Simulation summary

Q: What does r2SCAN give for Lu4Rh7Ge6 in No. 229?
A: The atomic volume is 16.6 Å³/atom.
In the lab, Lu4Rh7Ge6 (Im-3m) shows a volume of 16.48 Å³/atom (diffraction).